First-principles data

## GaS (space group R-3m), Ge substituting for Ga, 1 in 14
HSE06+D3(BJ) results
calculated widest band gap in the vicinity of the Fermi level: 1.323 eV
calculated HOMO-LUMO gap: 0.532 eV
total spin magnetic moment of the cell: 1 Bohr magnetons
largest local spin magnetic moment μ_spin: 0.170 Bohr magnetons
measured: GaS (3-layer polytype, R-3m): band gap = 2.55 eV (film, room-temperature photoluminescence)

## Hf2Ni3CuAl2 (space group P3m1), neutral Al-on-Ni antisite (next to 3 Al, 4 Hf and 4 Ni), 32-atom cell, from the pure elements
r2SCAN results
formation energy E_f: 0.60 eV

## monoclinic ZrTiC (space group C2/m), (001) face, 10.8 Å film
PBEsol+DMFT results
largest lasting magnetic moment of any d shell in the paramagnetic regime: 0.115 Bohr magnetons
largest unscreened (instantaneous) d-shell local moment: 1.558 Bohr magnetons
quasiparticle mass renormalisation: 1.060

## rhombohedral GaAl₆As₆Sb (space group R3m), neutral Al-site vacancy (site 5 of 6), 42-atom cell
HSE06 results
calculated widest band gap in the vicinity of the Fermi level: 0.435 eV
calculated HOMO-LUMO gap: 0.000 eV
total spin magnetic moment of the cell: 1 Bohr magnetons
largest local spin magnetic moment μ_spin: 0.329 Bohr magnetons

## orthorhombic InSn₅ (space group Cmmm), (010) face, 14.4 Å film
r2SCAN results
remark: doubtful
density of states N(E) averaged over approximately EF ± 0.2 eV: 0.447 states/eV per atom

## tetragonal BaCuAlSi₂ (space group I4̄m2), (100) face, 8.7 Å film
r²SCAN+rVV10 results
electron work function: 3.34 eV

## cubic ZnCd₃Se₄ (space group P4̄3m)
SCAN results
calculated widest band gap in the vicinity of the Fermi level: 1.061 eV
calculated HOMO-LUMO gap: 1.061 eV

## trigonal IrCo₄Ag₃ (space group P3m1), (112̄0) face, 4.0 Å film
r2SCAN results
electron work function: 4.33 eV